Calculated properties

Q: What does MACE-MPA-0 (machine-learned potential) give for TaNb₃As₂P₂ [Cm] ((001)-plane biaxial strain: -0.5%)?
A: The cell volume per atom is 16 Å3/atom.

Q: What does HSE06@PBE give for BaSrZr₂O₆ [Fm-3m] ((111)-plane biaxial strain: +0.8%)?
A: The theoretical energy gap is 5.0 eV.

Task: estimate the PBE result for alpha-quartz-type AlPO₄ (pressure: 15 GPa).
Answer: harmonic average of the effective mass of holes over crystal directions 3.216 m₀

Q: What does PBEsol give for PdNi₃Si₄ [Pm] (+2.4% strain along the [001] axis, no transverse cell relaxation)?
A: The theoretical energy gap is 0.0 eV.

Q: What does r2SCAN give for HfZr₃S₈ [I-42m] (pressure: 1 GPa)?
A: The theoretical energy gap is 1.3 eV.

Task: estimate the PBEsol result for AuPd₃ [I4/mmm].
Answer: cell volume per atom 15 Å3/atom

Task: estimate the r2SCAN result for Ge₂Sb₂S₅ [Cm].
Answer: cell volume per atom 24 Å3/atom

Task: estimate the PBE result for InAlPSb [Pmm2] (using the InGaPSb cell parameters).
Answer: theoretical direct gap Eg,dir 0.149 eV

Task: estimate the PBE+D3 result for Cu₂GaAlO₄ [P2/m] (pressure: 2.5 GPa) (remark: doubtful).
Answer: harmonic average of the effective mass of holes over crystal directions 1.092 m₀

Q: What does PBEsol give for HfRuCrN₃ [I4mm]?
A: The cell volume per atom is 10 Å3/atom.

Q: What does mBJ give for Mg₂HgO₃ [P-3m1]?
A: The average electron effective mass is 0.40 m₀.

Task: estimate the vdW-DF-C09 result for La₂FeNiGa₄ [Amm2] ((001)-plane biaxial strain: +2.4%).
Answer: total magnetic moment per atom 0.3 Bohr magnetons per atom

Q: What does PET-MAD-S 1.6 (machine-learned potential) give for Ta₂Nb₃P₅ [R-3m] (remark: without LO-TO splitting)?
A: The highest-frequency Γ mode without LO–TO splitting is 434 cm-1.

Q: What does HSE06@PBE give for GaAlO₃ [R-3] (pressure: 4.5 GPa)?
A: The theoretical direct gap Eg,dir is 6.181 eV.
Measurements on GaAlO3 (alloy, R-3c) find a band gap of 6.45 eV (film, XPS energy-loss onset).

Task: estimate the MACE-MPA-0 (machine-learned potential) result for willemite-II Si₃N₄ [I-43d].
Answer: ΔE (vs. Fd-3m phase) -33.04 meV per atom

Q: What does GW (G₀W₀@PBEsol) give for β-HGaO₂ [Pmn2₁]?
A: The theoretical energy gap is 5.5 eV.
When HGaO2 (Pnma) is measured, the band gap is 4.9 eV (nanostructure, UV-vis absorption).

Task: estimate the PBEsol result for Ba₂ZrSnO₆ [P4/mmm] (8 GPa, relaxed from P4/mmm).
Answer: cell volume per atom 14 Å3/atom

Q: What does PBEsol give for Ta₂O₅ [Cmmm] ((100)-plane biaxial strain: -1%)?
A: The cell volume per atom is 14 Å3/atom.
Measurements on unstrained Ta2O5 (Pmmm) find a volume of 12.73 Å³/atom (diffraction).

Task: estimate the HSE06@PBE result for LaLuO3 [P3m1] (+1.5% biaxial strain in the (0001) plane, other dimensions held).
Answer: theoretical direct gap Eg,dir 5.755 eV
Measurements on LaLuO3 (Pnma) find an optical gap of 5.6 eV (at an unstated temperature, on a single crystal).

Q: What does LDA give for a two-dimensional (2D) nanosheet of TlI (biaxial strain ε∥ = +2%)?
A: The minimum optical phonon frequency ω_min at the Γ point (imaginary modes negative) is 19.90 cm-1.

Task: estimate the PBE+U result for Rb₂Fe₃SnF₁₂ [R-3m].
Answer: lattice constant a 7.486 Å and unit-cell edge length c 19.70 Å

Task: estimate the PBE result for Zr₃Ge₃N₈ [R3].
Answer: average electron effective mass 0.36 m₀

Task: estimate the LDA result for HfTa [P4/mmm].
Answer: ΔEf 0.2 eV atom⁻¹

Task: estimate the r2SCAN result for SrTiO₂Se [Pmm2] (remark: without LO-TO splitting).
Answer: highest-frequency Γ mode without LO–TO splitting 787 cm-1

Task: estimate the PBE+D3(BJ) result for GaP [P6₃/mmc].
Answer: near-Fermi-level density of states (DOS, window half-width ≈ 0.2 eV) 0.362 states/eV per atom, ⟨vF⟩ 7.576 10⁵ m/s and ΔE relative to the WZ phase 374.1 meV per atom

Task: estimate the PBEsol+D3 result for ZnSnO₂ [P4mm].
Answer: minimum optical phonon frequency ω_min at the Γ point (imaginary modes negative) 147.2 cm-1

Task: estimate the PBE result for Ag₂TaNbO₆ [R3].
Answer: cell volume per atom 13 Å3/atom

Task: estimate the PBEsol+SOC result for a two-dimensional (2D) nanosheet of WSSe (remark: doubtful).
Answer: CBM depth below vacuum 3.4 eV

Q: What does PBE give for HfSiO₄ [P2₁/c]?
A: The cell volume per atom is 10 Å3/atom.
In the lab, HfSiO4 (I41/amd) shows a volume of 10.73 Å³/atom (diffraction).

Q: What does PBEsol give for HfZr₃N₄ [P-6m2] ((0001)-plane biaxial strain: -2.25%) (remark: doubtful: the k-mesh, or the interpolation on it, may be too coarse)?
A: The near-Fermi-level density of states (DOS, window half-width ≈ 0.2 eV) is 0.293 states/eV per atom.

Task: estimate the GFN1-xTB (tight binding) result for SiGe [P-6m2].
Answer: incompressibility 78 GPa

Q: What does LDA+U give for VOF₃ [P-42₁m]?
A: The theoretical energy gap is 3.6 eV.